{"formula": "ordered Hf0.5Ti0.5PdW", "sg": "Imm2", "xc": "mBEEF", "density of states within about 0.2 eV of the Fermi energy [states/eV per atom]": 0.937}
{"formula": "orthorhombic LaLuO3", "case": "-2% strain applied along the [100] axis", "xc": "rev-vdW-DF2", "calculated VBM–CBM gap [eV]": 4.47, "measured": "LaLuO3 (Pnma): optical gap = 5.6 eV (at an unstated temperature, on a single crystal)"}
{"formula": "BeTe", "sg": "P42/mnm", "xc": "r2SCAN", "V/N [Å^3/atom]": 23.8}
{"formula": "SrCoO6Br", "sg": "P312", "case": "-0.5% uniaxial strain along [0001]", "xc": "LDA", "calculated VBM–CBM gap [eV]": 0.84}